{"formula": "Ta2NiPdAl2", "sg": "C2/m", "xc": "EAM (force field)", "remark": "doubtful: it relaxed to a cell whose proportions differ from the given one's by over 8%", "bulk modulus [GPa]": 141}
{"formula": "V2TaC2", "sg": "C2/c", "xc": "OFR2", "density of states within about 0.2 eV of the Fermi level [states/eV per atom]": 0.542}
{"formula": "Na2ScSbTe4", "sg": "P2/m", "xc": "r²SCAN", "static dielectric constant": 29.7}
{"formula": "Mg2Ta2O7", "sg": "Fd-3m", "xc": "MS1", "electron effective mass [electron masses]": 0.52}
{"formula": "ordered Hf0.75Ti0.25Se1.25Te0.75", "sg": "P3m1", "case": "8 GPa", "xc": "LAK", "density of states within about 0.4 eV of the Fermi level [states/eV per atom]": 0.267}
{"formula": "K2Ag2SeTe", "sg": "P-6m2", "xc": "DFT-LDA", "volume [Å³ per atom]": 26.7}
{"formula": "wurtzite CdS", "case": "uniaxial strain ε = +1% along [0001]", "experiment": "unstrained CdS (hexagonal, P63mc): band gap = 2.53 eV", "xc": "vdW-DF3-opt1", "theoretical smallest direct gap [eV]": 0.954}
{"formula": "Hf3Zn", "sg": "Pm-3m", "xc": "HSE", "theoretical band gap [eV]": 0.00}
{"formula": "HgCdZn2Se4", "sg": "Pmm2", "xc": "DFT-LDA", "remark": "doubtful: it includes the strain energy of another functional's geometry", "formation energy [eV per atom]": -0.49}
{"formula": "ordered In0.25Al0.75N", "sg": "Amm2", "case": "uniaxial strain ε = -1.6% along [100]", "xc": "GGA-PBEsol", "theoretical band gap [eV]": 1.85}
{"formula": "Ti2WCu", "sg": "Fm-3m", "xc": "PET-OMat-S (machine-learned potential)", "remark": "without LO-TO splitting", "highest zone-center phonon [cm⁻¹]": 240}
{"formula": "Li2MgBr4", "sg": "Cmmm", "xc": "WC", "formation energy [eV per atom]": -1.77}
{"formula": "Hf3NbNi2", "sg": "Fmm2", "xc": "HSE", "theoretical band gap [eV]": 0.00}
{"formula": "V6Mo3MnCr2", "sg": "Cmmm", "case": "uniaxial strain ε = +2.4% along [010]", "xc": "r²SCAN", "remark": "without LO-TO splitting", "highest zone-center phonon [cm⁻¹]": 338}
{"formula": "MgCu2SiSTe3", "sg": "Cm", "xc": "DD-r2SCANH", "theoretical band gap [eV]": 1.91}
{"formula": "RbCl3", "sg": "R-3m", "xc": "DFT-LDA", "formation energy [eV per atom]": -1.19}
{"formula": "AlB2-type CrB2", "sg": "P6/mmm", "experiment": "ordered moment = 0.5 μB (hexagonal C32 (AlB2-type), single crystal, for Cr, neutron scattering)", "xc": "r²SCAN", "density of states within about 0.2 eV of the Fermi level [states/eV per atom]": 0.401, "mean Fermi velocity [10⁵ m/s]": 3.211, "spin polarisation near the Fermi level [%]": 68.60, "largest spin moment on one atom [μB]": 2.080}
{"formula": "LaNiRuSn2", "sg": "I-4m2", "xc": "TM", "volume [Å³ per atom]": 21.1}
{"formula": "CaAuAs", "sg": "P-6m2", "xc": "HSE", "remark": "doubtful: it includes the strain energy of another functional's geometry", "energy relative to the P63mc structure [meV/atom]": 42.57}
{"formula": "Ti4Ni4In2BiSb", "sg": "I-4", "case": "-1.5% biaxial strain in the (001) plane", "xc": "r2SCAN+SOC", "volume [Å³ per atom]": 17.1}
{"formula": "BeHg7SSe7", "sg": "P3m1", "xc": "DFT-LDA", "remark": "doubtful: it includes the strain energy of another functional's geometry", "formation energy [eV per atom]": -0.23}
{"formula": "Hf2ZrSnSe8", "sg": "P3m1", "xc": "PET-OMat-S+D3(BJ) (machine-learned potential)", "elastic constant C44 [GPa]": 13.94, "Poisson's ratio (Hill average)": 0.233}
{"formula": "Ta3Pd", "sg": "Pm-3n", "xc": "TM", "density of states within about 0.2 eV of the Fermi level [states/eV per atom]": 1.066}
{"formula": "ordered Mg0.4Hg0.2Zn0.4Te", "sg": "R3m", "xc": "HSEsol", "theoretical smallest direct gap [eV]": 1.371}
{"formula": "Tl2SnCd2Te4", "sg": "C2/m", "case": "in the unit cell of Tl2SnZn2Te4", "xc": "MS0", "theoretical smallest direct gap [eV]": 1.076}
{"formula": "Sr3Cr2O6", "sg": "I4/mmm", "xc": "r²SCAN", "formation energy [eV per atom]": -2.76}
{"formula": "SrZn5", "sg": "P6/mmm", "xc": "AM05", "remark": "doubtful", "density of states within about 0.2 eV of the Fermi level [states/eV per atom]": 0.347}
{"formula": "HfInSe2", "sg": "R-3m", "xc": "DFT-LDA", "density of states within about 0.2 eV of the Fermi level [states/eV per atom]": 0.467, "mean Fermi velocity [10⁵ m/s]": 5.510}
{"formula": "ordered Na2Se0.5S0.5", "sg": "P4/mmm", "xc": "GGA-PBEsol", "shear modulus (Hill average) [GPa]": 16.86, "Young's modulus (Hill average) [GPa]": 42.10, "highest zone-centre vibration of the computed cell [cm⁻¹]": 241.4, "energy of mixing from Na2S and Na2Se in the Fm-3m structure [meV/atom]": 4.130, "Poisson's ratio (Hill average)": 0.249, "longitudinal speed of sound in a polycrystal [km/s]": 4.664}
{"formula": "MnCoPtNi", "sg": "Pmmm", "case": "biaxially strained by +1.5% in the (001) plane", "xc": "GGA-PBEsol", "remark": "without LO-TO splitting", "highest zone-center phonon [cm⁻¹]": 259}
{"formula": "MnFe2Si", "sg": "Fm-3m", "case": "uniaxial strain ε = -0.75% along [001]", "experiment": "unstrained MnFe2Si (Fm-3m): saturation moment per atom = 0.525 μB (magnetization)", "xc": "GGA-PBEsol", "magnetic moment [μB per atom]": 0.75}
{"formula": "MgCd2SSe2", "sg": "P3m1", "xc": "WC", "remark": "doubtful: the gap is so narrow that the bands may be inverted", "hole mass (harmonic mean over directions) [m_e]": 0.561}